Computed values

Formula, Space group, System, expt., Method, Remark, Result
HgBr2, P-3m1, "neutral Cu interstitial, 27-atom cell, Br-rich", -, LDA, doubtful: it includes the strain energy of another functional's geometry, defect formation enthalpy ΔHf 0.97 eV
Cu3CoAlTa, R3m, -, -, PET-OMat-S (machine-learned potential), -, volume 13.1 Å^3/atom
PdLaGe2 (001) surface, Cmcm, 4.4 Å film, -, HSE, -, electronic DOS in a window of about ±0.2 eV centered on the Fermi energy 0.610 states/eV per atom
LuLa5O9, P3m1, "neutral O vacancy (VO) (site 8 of 9), 45-atom cell, from the pure elements", -, GGA-PBEsol, -, defect formation enthalpy ΔHf 6.64 eV
GaIn2P2As, Cm, "Si replacing P (SiP) (site 2 of 4), 1 in 12", -, GGA-PBEsol, -, theoretical largest energy gap near the Fermi level 0.274 eV; theoretical E_gap (HOMO-LUMO) 0.000 eV
AgTi2, I4/mmm, "Hf replacing Ag (HfAg), 1 in 9", -, HISS, -, electronic DOS in a window of about ±0.4 eV centered on the Fermi energy 0.470 states/eV per atom
NiCr4V5 (101) surface, P4/mmm, 8.5 Å film, -, HISS, -, work function Φ 3.61 eV
MnTa4 (101) surface, I4/m, 8.6 Å film, -, GGA-PBEsol, -, electronic DOS in a window of about ±0.2 eV centered on the Fermi energy 0.986 states/eV per atom
HfZr2TiTe8, P2/m, -, -, MVS, -, electronic DOS in a window of about ±0.4 eV centered on the Fermi energy 0.307 states/eV per atom
Al2GeS, I-42d, "As replacing Ge (AsGe), 1 in 8", -, optB88-vdW, doubtful, total spin moment per cell 0.002 Bohr magnetons; maximum local spin moment 0.000 Bohr magnetons
Sn4Si2Ge5N, Amm2, far pair, -, PET-MAD-S 1.6 (machine-learned potential), "doubtful: the cells may differ in a second way, such as a distortion that only some of them made, so their differences needn't come from the stated change", E_int of the pair (< 0 for attraction) 0.347 eV
NiCoFe, Pnma, -, "Fe0.3333Co0.3333Ni0.3333 (alloy, Fm-3m): saturation moment per atom 1.7 μB (5 K, SQUID magnetometry)", r²SCAN, -, magnetic moment 1.75 Bohr magnetons per atom